I1 P1 Zn2 in P3m1
functional: PBE+D3(BJ)
volume: 25.3 Å³ per atom

fluorite-type AuGa2
functional: PBEsol
volume: 18.8 Å³ per atom
expt.: volume = 18.57 Å³/atom (diffraction)

ordered GaSe0.5S0.5 in P-6m2
functional: HSE06@PBE
calculated smallest direct gap: 1.880 eV

layered perovskite potassium tetrafluoronickelate(II), sheared by +1.5% between the [100] and [001] axes
functional: mBJ
largest spin moment on one atom: 1.855 μB
expt.: unstrained K2NiF4 (K2NiF4 type, I4/mmm): ordered moment = 2 μB (for Ni)

ordered Si1.5Ge0.5C in I-4m2
functional: r2SCAN
density of states within about 0.2 eV of the Fermi level: 0.053 states/eV per atom

ordered Mg0.5Cd0.5Te in P3m1, uniaxial strain ∥ [11-20]: -3%
functional: LDA
lattice constant a: 4.542 Å
lattice constant c: 7.441 Å
density: 5.008 g/cm³
mean distance to the nearest neighbour: 2.758 Å
shortest distance from Cd to its first shell of neighbours: 2.772 Å
longest distance from Cd to its first shell of neighbours: 2.782 Å

Fe7PdB4 in Amm2, at 2.5 GPa
functional: PBE
calculated band gap: 0.00 eV

O6 Si1 Sn1 Zn2 in R3, sheared by +1.12% between the [0001] and [1-100] axes
functional: rigid-ion Morse (force field)
energy relative to the unstrained cell: 0.343 meV/atom
shear stress: 0.999 GPa

Al3 As1 P2 in P-3m1, +2% biaxial strain parallel to (0001)
functional: r2SCAN
density of states within about 0.2 eV of the Fermi level: 0.299 states/eV per atom
energy relative to the unstrained cell: 8.301 meV/atom
mean in-plane stress, positive in tension: 3.788 GPa

Al1 C4 Si1 Ti6 in P-6m2
functional: vdW-DF-C09
calculated band gap: 0.00 eV

ordered Hf0.5Zr1.5Cu in P2/m
functional: r2SCAN
density of states within about 0.4 eV of the Fermi level: 0.613 states/eV per atom

Cd5 Mg1 S5 Se1 in P3m1
functional: HSE06@PBE
calculated band gap: 1.90 eV